Computed values

Rh2Pd2SbAs (P4mm), -2% uniaxial strain along [110] by DFT (r2SCAN) -> calculated band gap 0.00 eV
HfMgTi$_2$As$_2$ (I4mm, No. 107) by vdW-DF-C09 -> calculated band gap 0.00 eV
Ta4FeCu3 (Pmmm) by LDA+SOC -> calculated band gap 0.00 eV
Sc$_6$ZrTa (Pmm2, No. 25) by AM05 -> calculated band gap 0.00 eV
CdZnSnSe$_4$ (I$\bar{4}$, No. 82) by TASK -> calculated band gap 2.06 eV
tetragonal germanium disulfide (I$\bar{4}$2d, No. 122) by evGW0@r²SCAN -> calculated band gap 4.24 eV [experimental value: GeS2 (phase not stated): band gap 3.4 eV]
Sn$_2$PSe$_2$ (R$\bar{3}$m, No. 166), +1.6% axial strain in the [11$\bar{2}$0] direction by HSE06+D3(BJ) -> calculated band gap 0.00 eV
Ir$_2$TeSeF$_2$ (P3m1, No. 156), P3m1 ordered phase, 50% dissimilar pairs by rev-vdW-DF2 -> calculated band gap 0.79 eV
FePt$_6$Pd (P4/mmm, No. 123) by PBEsol+DMFT -> calculated band gap 0.00 eV
TiNi$_3$ (Fm$\bar{3}$m, No. 225) by hybrid DFT (HSE06) -> calculated band gap 0.00 eV
SrCd$_2$As$_2$ (P$\bar{3}$m1, No. 164), +1.6% uniaxial deformation along [0001], cell otherwise fixed by DFT (LDA) -> calculated band gap 0.00 eV
C$_8$H$_8$ClNO$_6$ (P$\bar{1}$, No. 2), at a pressure of 2 GPa by rVV10 -> calculated band gap 2.26 eV
MgVBr$_6$ (R$\bar{3}$, No. 148) by PBEsol+SOC -> calculated band gap 0.00 eV
Sr$_2$Ni$_2$CP$_2$ (C2/m, No. 12) by DFT-PBEsol -> calculated band gap 0.00 eV
LuZrSi$_2$ (Amm2, No. 38) by HSEsol -> calculated band gap 0.00 eV
SnBiS (C2/m), at 6 GPa by hybrid DFT (HSE06) -> calculated band gap 0.00 eV
Mn$_3$Ga (Pmm2, No. 25) by DFT (r2SCAN) -> calculated band gap 0.00 eV [experimental value: Mn3Ga (tetragonal DO22, I4/mmm): band gap 0 eV (a metal, no gap)]
Zr$_2$CuAsP (P3m1, No. 156), at a pressure of 10 GPa by r²SCAN+SOC -> calculated band gap 0.00 eV
IrPb (Cmcm, No. 63) by SCAN -> calculated band gap 0.00 eV
Pd4Pt3 (Imm2) by DFT (r2SCAN) -> calculated band gap 0.00 eV
C$_6$H$_8$O$_4$ (P1, No. 1), +1.2% (010) biaxial strain by SCAN+rVV10 -> calculated band gap 3.59 eV
CdBiI (P21/m) by HISS -> calculated band gap 1.09 eV
C$_4$H$_4$Cl$_2$ (P$\bar{1}$, No. 2), at a pressure of 6 GPa by GW (G₀W₀@HSE06) -> calculated band gap 4.35 eV
Mg$_3$SnSSe$_3$ (Cm, No. 8) by hybrid DFT (HSE06) -> calculated band gap 1.38 eV
α-alane, at a pressure of 20 GPa by GW (G₀W₀@PBEsol) -> calculated band gap 4.34 eV [experimental value: AlH3 (R-3c) at ambient pressure: optical gap 3.72 eV (powder, UV-vis diffuse reflectance absorption edge)]
A15 niobium-germanium (Pm$\bar{3}$n, No. 223), -0.5% (111) biaxial strain by hybrid DFT (HSE06) -> calculated band gap 0.00 eV [experimental value: unstrained Nb3Ge (Pm-3n): band gap 0 eV (a metal, no gap)]
ScZn$_3$AlO$_6$ (R3m, No. 160), at a pressure of 3 GPa by evGW0@r²SCAN -> calculated band gap 4.55 eV
C2H8N2 (P21/c), at 2 GPa by DSH -> calculated band gap 8.15 eV
tantala (C2/m, No. 12), -0.75% (010) biaxial strain by DD-RSH-CAM -> calculated band gap 6.23 eV [experimental value: unstrained Ta2O5 (phase not stated): band gap 4.0 eV]
Pd2Ga3 (P63/mmc), on the lattice of Pd2Sn3 by rev-vdW-DF2 -> calculated band gap 0.00 eV
BaSr2Mg3O6 (C2) by r²SCAN+rVV10 -> calculated band gap 3.64 eV
K$_3$TaSe$_3$Te (Cmc2$_1$, No. 36) by HSE12s -> calculated band gap 2.51 eV